[vdW-DF-cx] Sc3Al [P6_3/mmc, hexagonal]: ΔE_f = -0.28 eV per atom
[r²SCAN+rVV10] CdZnGe2As4 [I-4, tetragonal]: ΔE_f = -0.16 eV per atom
[optB86b-vdW] Sr2H2Te [I4/mmm, tetragonal]: ΔE_f = -1.11 eV per atom
[r2SCAN meta-GGA] Sc9Ga3O2 [P-3m1, trigonal]: ΔE_f = -1.26 eV per atom
[HSE06 hybrid DFT] La2SnSe [R-3m, rhombohedral]: ΔE_f = -1.54 eV per atom
[r2SCAN meta-GGA] Zr4Os2N [Fd-3m, cubic]: ΔE_f = -0.92 eV per atom
[r2SCAN meta-GGA] TaRu3 [P-6m2, hexagonal]: ΔE_f = 0.04 eV per atom
[r2SCAN meta-GGA] Zr5S2 [C2/c]: ΔE_f = -1.01 eV per atom
[r²SCAN0] cubic calcium metasilicate perovskite [Pm-3m, cubic]: ΔE_f = -3.14 eV per atom [measured: CaSiO3 (P-1): formation enthalpy -3.389 eV/atom (298 K, Kubaschewski's thermochemical tables)]
[r2SCAN meta-GGA] Mn3CoSi [P213]: ΔE_f = -0.28 eV per atom
[r2SCAN meta-GGA] Y6N5 [C2/m]: ΔE_f = -1.77 eV per atom
[r²SCAN+rVV10] Ga2C4As2N2H16S7 [C2/c, monoclinic]: ΔE_f = -0.33 eV per atom
[r²SCAN+rVV10] In4Bi3As [P-43m]: ΔE_f = -0.09 eV per atom
[r2SCAN meta-GGA] Fe4Ni5 [I4/mmm]: ΔE_f = -0.08 eV per atom
[r2SCAN meta-GGA] indium phosphide (InP): ΔE_f = -0.38 eV per atom [measured: formation enthalpy -88.7 kJ/mol (298 K)]
[r2SCAN meta-GGA] NdIrSi3 [I4mm, tetragonal]: ΔE_f = -0.86 eV per atom